{"formula": "full-Heusler SnCo2Ti", "lab value": "ordered moment = 1.03 μB (for Co, Moment per Co)", "xc": "MS1", "DOS within ~0.2 eV of E_F [states/eV per atom]": 0.218, "average Fermi velocity [10⁵ m/s]": 4.673, "spin polarization P close to the Fermi level [%]": 98.61, "highest spin magnetic moment among all atomic sites [μB]": 1.211}
{"formula": "GaNiPdHf", "sg": "No. 216", "xc": "DFT (r2SCAN)", "DOS within ~0.2 eV of E_F [states/eV per atom]": 0.598, "average Fermi velocity [10⁵ m/s]": 4.171}
{"formula": "Ta3MoCo2", "sg": "Fmm2", "xc": "optB88-vdW", "DOS within ~0.2 eV of E_F [states/eV per atom]": 0.893}
{"formula": "Ni2ZrSi2", "sg": "No. 139", "case": "-0.75% uniaxial strain along [001]", "xc": "r2SCAN+rVV10", "DOS within ~0.2 eV of E_F [states/eV per atom]": 0.519, "E_strained − E_unstrained [meV atom⁻¹]": 0.415, "σ (uniaxial, tension positive) [GPa]": -1.409}
{"formula": "AuBrCl", "sg": "No. 11", "xc": "rVV10", "DOS within ~0.2 eV of E_F [states/eV per atom]": 0.741, "Voigt–Reuss–Hill shear modulus [GPa]": 5.29, "Hill-averaged Young's modulus [GPa]": 14.71, "polycrystalline Poisson's ratio ν (Hill average)": 0.390}
{"formula": "Zn2Pt2IrNiTa2", "sg": "No. 21", "xc": "r2SCAN+rVV10", "DOS within ~0.2 eV of E_F [states/eV per atom]": 0.584}
{"formula": "Zn2Ni2NbTi", "sg": "No. 164", "xc": "hybrid DFT (HSE06)", "DOS within ~0.2 eV of E_F [states/eV per atom]": 0.359, "Voigt–Reuss–Hill shear modulus [GPa]": 69.74, "Hill-averaged Young's modulus [GPa]": 182.6, "C11 [GPa]": 271.2, "C12 [GPa]": 116.0, "C13 [GPa]": 86.33}
{"formula": "platinum (Pt)", "sg": "No. 225", "case": "+1% biaxial strain in the (110) plane", "lab value": "unstrained Pt (fcc, Fm-3m): plasma energy = 5.15 eV (optical)", "xc": "SOGGA", "DOS within ~0.2 eV of E_F [states/eV per atom]": 1.748, "average Fermi velocity [10⁵ m/s]": 4.400, "directionally averaged bare plasma frequency [eV]": 8.920, "bulk resistivity × MFP, directional mean [10⁻¹⁶ Ω m²]": 3.439, "E_strained − E_unstrained [meV atom⁻¹]": 3.502, "average in-plane stress (tensile positive) [GPa]": 3.866}
{"formula": "SnCu2Sb", "sg": "No. 160", "xc": "vdW-DF-cx", "DOS within ~0.2 eV of E_F [states/eV per atom]": 0.413, "average Fermi velocity [10⁵ m/s]": 9.302}
{"formula": "Ti3WSi2Ge2", "sg": "No. 47", "xc": "hybrid DFT (HSE06)", "DOS within ~0.2 eV of E_F [states/eV per atom]": 0.405}
{"formula": "rock salt hafnium mononitride", "case": "+2% biaxial strain in the (111) plane", "lab value": "HfN (Fm-3m): plasma energy = 7.3 eV (film, 295 K, Drude-Lorentz fit to published optical spectra), plasma energy = 8.01 eV (film, 295 K, Drude-Lorentz fit to published optical spectra)", "xc": "DFT-PBEsol", "DOS within ~0.2 eV of E_F [states/eV per atom]": 0.300, "average Fermi velocity [10⁵ m/s]": 10.79, "directionally averaged bare plasma frequency [eV]": 9.026, "Drude plasma frequency for light polarized in the basal plane [eV]": 9.017, "unscreened plasma frequency along c [eV]": 9.045, "bulk resistivity × MFP, directional mean [10⁻¹⁶ Ω m²]": 6.830}
{"formula": "Fe5Hf", "sg": "No. 216", "xc": "DFT (r2SCAN)", "DOS within ~0.2 eV of E_F [states/eV per atom]": 0.366, "spin polarization P close to the Fermi level [%]": -26.84, "highest spin magnetic moment among all atomic sites [μB]": 3.037}
{"formula": "MgSrCu2", "sg": "P63/mmc", "case": "on the lattice of MgLaCu2", "xc": "DFT-PBEsol", "DOS within ~0.2 eV of E_F [states/eV per atom]": 0.464}
{"formula": "RhIrCa2N2", "sg": "No. 47", "case": "on the lattice of Sr2IrRhN2", "xc": "r2SCAN+SOC", "DOS within ~0.2 eV of E_F [states/eV per atom]": 0.338}
{"formula": "FeCr3Mo2", "sg": "No. 166", "case": "at 12 GPa", "xc": "hybrid DFT (HSE06)", "DOS within ~0.2 eV of E_F [states/eV per atom]": 0.695}
{"formula": "Hf3MgN4", "sg": "No. 221", "case": "+1.2% shear strain between [001] and [110]", "xc": "LAK", "DOS within ~0.2 eV of E_F [states/eV per atom]": 0.142, "E_strained − E_unstrained [meV atom⁻¹]": 0.902, "shear stress component [GPa]": 2.121}
{"formula": "W3V2Ti2", "sg": "No. 166", "xc": "DFT (LDA)", "DOS within ~0.2 eV of E_F [states/eV per atom]": 1.433}
{"formula": "Pt2Nb", "sg": "No. 71", "xc": "optB88-vdW", "DOS within ~0.2 eV of E_F [states/eV per atom]": 0.591, "average Fermi velocity [10⁵ m/s]": 5.927}
{"formula": "Sn2CuNiCo", "sg": "No. 156", "case": "-1% biaxial strain in the (11-20) plane", "xc": "DFT (r2SCAN)", "DOS within ~0.2 eV of E_F [states/eV per atom]": 0.543, "E_strained − E_unstrained [meV atom⁻¹]": 2.378, "average in-plane stress (tensile positive) [GPa]": -2.506}
{"formula": "1T-niobium ditelluride", "sg": "No. 164", "case": "-1.5% uniaxial strain along [1-100]", "xc": "vdW-DF-cx", "DOS within ~0.2 eV of E_F [states/eV per atom]": 0.683, "average Fermi velocity [10⁵ m/s]": 4.420, "E_strained − E_unstrained [meV atom⁻¹]": 1.736, "σ (uniaxial, tension positive) [GPa]": -1.468}
{"formula": "CuSnGe", "sg": "No. 216", "xc": "DFT-PBEsol", "remark": "doubtful", "DOS within ~0.2 eV of E_F [states/eV per atom]": 0.509, "average Fermi velocity [10⁵ m/s]": 9.791}
{"formula": "Nb2MoSi2", "sg": "No. 127", "xc": "DFT (LDA)", "DOS within ~0.2 eV of E_F [states/eV per atom]": 0.625}
{"formula": "W3Ta2Ti", "sg": "No. 10", "xc": "DFT (r2SCAN)", "DOS within ~0.2 eV of E_F [states/eV per atom]": 0.895, "directionally averaged bare plasma frequency [eV]": 6.236, "bulk resistivity × MFP, directional mean [10⁻¹⁶ Ω m²]": 7.744}
{"formula": "AlNiMoW", "sg": "No. 216", "xc": "SOGGA11", "DOS within ~0.2 eV of E_F [states/eV per atom]": 0.821, "average Fermi velocity [10⁵ m/s]": 3.094}
{"formula": "FeRh2In", "sg": "P4/mmm", "case": "at 6 GPa", "xc": "vdW-DF2", "DOS within ~0.2 eV of E_F [states/eV per atom]": 0.790, "average Fermi velocity [10⁵ m/s]": 2.470, "spin polarization P close to the Fermi level [%]": -65.90, "highest spin magnetic moment among all atomic sites [μB]": 3.193}
{"formula": "antiperovskite PdCo3N", "xc": "DFT-PBEsol", "DOS within ~0.2 eV of E_F [states/eV per atom]": 1.003, "spin polarization P close to the Fermi level [%]": -62.45, "Voigt–Reuss–Hill shear modulus [GPa]": 110.2, "Hill-averaged Young's modulus [GPa]": 287.5, "C11 [GPa]": 435.7, "C12 [GPa]": 149.4}
{"formula": "Ga2ZrHf5N2", "sg": "No. 38", "xc": "hybrid DFT (HSE06)", "DOS within ~0.2 eV of E_F [states/eV per atom]": 0.378}
{"formula": "PtPd3Mn4", "sg": "No. 123", "xc": "HISS", "remark": "not the ground state", "DOS within ~0.2 eV of E_F [states/eV per atom]": 0.235, "highest spin magnetic moment among all atomic sites [μB]": 4.543}
{"formula": "In3CuSr", "sg": "No. 107", "xc": "MS-PBEl", "DOS within ~0.2 eV of E_F [states/eV per atom]": 0.366}
{"formula": "rock-salt ScS", "sg": "Fm-3m", "case": "+3.6% uniaxial strain along [110], other dimensions held", "xc": "DFT-PBEsol", "DOS within ~0.2 eV of E_F [states/eV per atom]": 0.530, "average Fermi velocity [10⁵ m/s]": 7.102, "E_strained − E_unstrained [meV atom⁻¹]": 11.97, "σ (uniaxial, tension positive) [GPa]": 6.092}
{"formula": "CuSnAsTe", "sg": "R3m", "xc": "TM", "DOS within ~0.2 eV of E_F [states/eV per atom]": 0.196, "average Fermi velocity [10⁵ m/s]": 4.534}
{"formula": "BiPtBaO6", "sg": "No. 149", "xc": "hybrid DFT (HSE06)", "DOS within ~0.2 eV of E_F [states/eV per atom]": 0.747}